DFT results

Ga2AlP2As (P3m1), Si substitutional on As (Si_As), 1 in 4 by PBEsol+D3 (remark: doubtful) => computed largest energy gap near the Fermi level 0.787 eV
ordered In0.5Ga0.5Se0.75Te0.25 (R3m), neutral Te on the Se site (Te_Se) (site 3 of 3), 32-atom cell by HSEsol => computed largest energy gap near the Fermi level 0.729 eV, computed occupied-unoccupied gap 0.729 eV
ordered In0.5Ga0.5N (P3m1), neutral vacant In site (Va_In) (site 2 of 2), 32-atom cell by HSE06 => computed largest energy gap near the Fermi level 0.749 eV, computed occupied-unoccupied gap 0.749 eV, total spin moment per cell 3 μ_B, maximum local spin moment 0.558 μ_B [measured: In0.5Ga0.5N (alloy, wurtzite, P63mc): band gap = 1.75 eV (film, 295 K, optical absorption)]
Ga2AlN3 (P3m1), S substitutional on N (S_N) (next to 4 Ga), under +4.5% of biaxial strain in the (0001) plane ({111} on the underlying cubic axes), 1 in 12 by PBEsol => computed largest energy gap near the Fermi level 1.340 eV, computed occupied-unoccupied gap 0.000 eV [measured: Ga2AlN3 (alloy, P63mc): band gap = 4.09 eV (film, photoluminescence peak)]
MgZn2O3 (P3m1), under +0.75% of biaxial strain in the (0001) plane ({111} on the underlying cubic axes) by HSE06 => computed largest energy gap near the Fermi level 2.857 eV, computed occupied-unoccupied gap 2.857 eV [measured: MgZn2O3 (alloy, P63mc): band gap = 3.99 eV (film, optical transmission)]
InGa2N3 (I-4m2) by PBE => computed largest energy gap near the Fermi level 0.714 eV, computed occupied-unoccupied gap 0.714 eV
CsGeBrI2 (Pmm2) by PBE+D3 => computed largest energy gap near the Fermi level 0.575 eV, computed occupied-unoccupied gap 0.575 eV
magnesite (MgCO3) (R-3c), neutral interstitial C (C_i), 30-atom cell by r2SCAN (remark: doubtful) => computed largest energy gap near the Fermi level 2.432 eV
ScInGa2O6 (P-3m1) by PBEsol => computed largest energy gap near the Fermi level 2.126 eV, computed occupied-unoccupied gap 2.126 eV
ordered Cd0.25Zn0.75S0.5Se0.5 (P3m1) by PBE+D3(BJ) => computed largest energy gap near the Fermi level 0.844 eV, computed occupied-unoccupied gap 0.844 eV
GaAl2BP4 (Pm) by LDA => computed largest energy gap near the Fermi level 0.788 eV, computed occupied-unoccupied gap 0.788 eV
WMo3S4Se4 (Cm), neutral Se vacancy (site 2 of 4), 24-atom cell by AM05 => computed largest energy gap near the Fermi level 0.355 eV, computed occupied-unoccupied gap 0.355 eV